Y$_{3}$RhZn$_{2}$ (P4/mmm, #123) was studied in r2SCAN, where its electronic density of states near the Fermi level (within about 0.2 eV) equals 0.628 states/eV per atom, its direction-averaged Drude plasma frequency equals 4.505 eV, its Drude plasma frequency for light polarized in the basal plane equals 4.964 eV, its Drude plasma energy ħω_p along the c axis equals 3.406 eV, its (ρλ)_avg over directions equals 12.93 10⁻¹⁶ Ω m² and its in-plane ρλ product equals 10.93 10⁻¹⁶ Ω m². Within LDA, Ti$_{4}$WIr$_{3}$ (I4/mmm, #139) is found to have an electronic density of states near the Fermi level (within about 0.2 eV) of 0.560 states/eV per atom. CuNiO$_{2}$ (C2/m, #12) was studied in r2SCAN, where its a equals 5.048 angstrom, its lattice parameter b equals 2.914 angstrom, its lattice constant c equals 5.857 angstrom, its ρ equals 6.207 g/cc, its mean nearest-neighbor separation equals 1.844 angstrom and its mean Ni–neighbor distance (6 nearest neighbors) equals 1.957 angstrom. Within r2SCAN, Zr$_{4}$PdPt$_{3}$Ge$_{4}$ (P-43m, #215) is found to have a m$_{e}$* of 0.92 mₑ. WNb$_{2}$Rh$_{3}$ (P4/mmm, #123) was studied in r2SCAN+rVV10, where its electronic density of states near the Fermi level (within about 0.2 eV) equals 0.737 states/eV per atom. Cu$_{2}$CdTiS$_{2}$Se$_{2}$ (C2, #5) was studied in optB88-vdW (remark: doubtful: it includes the strain energy of another functional's geometry), where its heat of formation equals -0.7 eV/atom. TaNbAsP (Pc, #7) (+0.5% (010) biaxial strain) was studied in SevenNet-l3i5 (machine-learned potential), where its lowest ω$_{opt}$(Γ) (< 0 if imaginary) equals 94.29 cm⁻¹. Mg$_{2}$ZnO$_{3}$ (Immm, #71) was studied in LDA, where its volume equals 9 A^3/atom. Al$_{4}$PAs$_{3}$ (Amm2, #38) (at p = 2 GPa) was studied in r2SCAN, where its computed minimum vertical band gap equals 1.720 eV. AuSiAs (R3m, #160) was studied in PBEsol, where its directional harmonic mean hole mass ⟨1/m$_{h}$*⟩⁻¹ equals 0.249 mₑ, its Hill-averaged shear modulus G$_{H}$ equals 31.53 GPa, its VRH Young's modulus equals 82.47 GPa, its elastic tensor component C$_{11}$ equals 103.0 GPa and its elastic tensor component C$_{12}$ equals 23.70 GPa. Within DSH, Al2SnTe (I-42d) is found to have a computed energy band gap of 1.7 eV. AsTe$_{2}$ (P-3m1, #164) was studied in rMS-RPBEl, where its electronic density of states near the Fermi level (within about 0.2 eV) equals 0.602 states/eV per atom and its average Fermi velocity equals 10.12 10⁵ m/s. Within PBEsol, CuAg$_{2}$VTe$_{4}$ (P-42m, #111) is found to have a computed energy band gap of 0.4 eV. ZrPd$_{2}$In (P6$_{3}$/mmc, #194) was studied in LDA, where its computed energy band gap equals 0.0 eV. In experiments on ZrPd2In (Heusler, Fm-3m), the band gap is 0 eV (a metal, no gap). Within PBEsol, Ca$_{2}$ZnAl$_{3}$ (R-3m, #166) is found to have an electronic density of states near the Fermi level (within about 0.2 eV) of 0.536 states/eV per atom, a direction-averaged Drude plasma frequency of 5.963 eV, a Drude plasma frequency for light polarized in the basal plane of 6.120 eV, a Drude plasma energy ħω_p along the c axis of 5.635 eV, a (ρλ)_avg over directions of 10.50 10⁻¹⁶ Ω m² and an in-plane ρλ product of 9.959 10⁻¹⁶ Ω m². Within r2SCAN, HfZrAsP (P-6m2, #187) is found to have a phonon-limited basal-plane resistivity at 300 K of 22.92 μΩ·cm, a c-axis electron-phonon resistivity at 300 K of 38.18 μΩ·cm, an electron-phonon mass enhancement parameter λ of 0.178 and a 300 K electron mean free path of 12.23 nm. Co$_{7}$Al$_{2}$ (P-3m1, #164) was studied in LDA, where its total magnetic moment per atom equals 1.0 μB per atom. HfZrNiS4 (Cm) (+1% biaxial strain in the (001) plane) was studied in HISS, where its volume equals 19 A^3/atom. Within r2SCAN, chalcopyrite AgInSe$_{2}$ (-1.5% [110] uniaxial strain) (remark: without LO-TO splitting) is found to have an ω$_{max}$(Γ) of 207 cm⁻¹. In experiments on unstrained AgInSe2 (I-42d), the highest zone-centre phonon is 219 cm⁻¹ (single crystal, polarised far-infrared reflectivity at room temperature). Within r2SCAN, CdSb$_{2}$ (I4$_{1}$22, #98) is found to have a lowest ω$_{opt}$(Γ) (< 0 if imaginary) of 38.09 cm⁻¹. LaAu$_{2}$Zn$_{2}$ (I4/mmm, #139) was studied in HSE06, where its electronic density of states near the Fermi level (within about 0.2 eV) equals 0.487 states/eV per atom. TaNi6Sn (P4/mmm) was studied in HSE06, where its computed energy band gap equals 0.0 eV. PdGeS$_{4}$ (P2/m, #10) was studied in rVV10 (remark: without LO-TO splitting), where its ω$_{max}$(Γ) equals 334 cm⁻¹. Within HSE06, VPd$_{2}$Au (P4/mmm, #123) (-0.75% [100] uniaxial strain) (remark: without LO-TO splitting) is found to have an ω$_{max}$(Γ) of 267 cm⁻¹.